crystal	symmetry	case	method	remark	result	experiment
Co2 Cu1 Ni1	P3m1	-	PBEsol	-	longitudinal speed of sound in a polycrystal 6.052 km/s; transverse speed of sound in a polycrystal 3.196 km/s; elastic Debye temperature 484.0 K	-
Ge1 Ni1 Pd1	P4/nmm	point defect Fe_{Ni}, 12.5% Fe	PBEsol	-	density of states within about 0.4 eV of the Fermi level 0.375 states/eV per atom	-
Ca1 Cl4 Mn1	P2/m	-	r²SCAN+rVV10	-	magnetic moment 0.83 μB/atom	-
(10-10)-oriented Al6 Mn1 Si2 surface	P-62m	5.9 Å film	PBEsol+SOC	-	work function 4.19 eV	-
LaYAl2	P4/mmm	Pb substituting for Al, 1 in 16	r2SCAN	-	substitution energy -0.22 eV	-
Hf1 Mg2 Ni4 Zr1	Cmmm	-	PBEsol	-	density of states within about 0.4 eV of the Fermi level 0.724 states/eV per atom; energy of mixing from MgZrNi2 and MgHfNi2 in the P4/mmm structure 0.826 meV/atom	-
(010)-oriented Cd4 Hg1 S4 Te1 surface	Cm	8.4 Å film	LDA	doubtful: it includes the strain energy of another functional's geometry	surface energy 0.46 J/m2	-
Ni7 Sn8	P2/m	point defect V_{Sn}^0 (next to 5 Ni and 1 Sn), 30-atom cell, Ni-rich	PBEsol	-	formation energy 1.61 eV	-
(001)-oriented Cl1 O4 P1 U1 surface	Cmcm	7.0 Å film	PBEsol	-	mean distance to the nearest neighbour 1.809 Å; distance between the film's outermost nuclei 5.102 Å; shortest distance between two atoms 1.538 Å	-
cubic antiperovskite K3OI	-	-	PBEsol	-	lattice constant a 5.242 Å	a = 5.283 Å (diffraction structure determination)
Ge4 Ir1	P3121	point defect Mg_{Ir}, 1 in 6	HSE06	-	density of states within about 0.4 eV of the Fermi level 0.234 states/eV per atom	-
As1 Bi1 Rh2	P21/c	point defect V_{As}^0, 32-atom cell	HSE06	-	density of states within about 0.4 eV of the Fermi level 0.403 states/eV per atom	-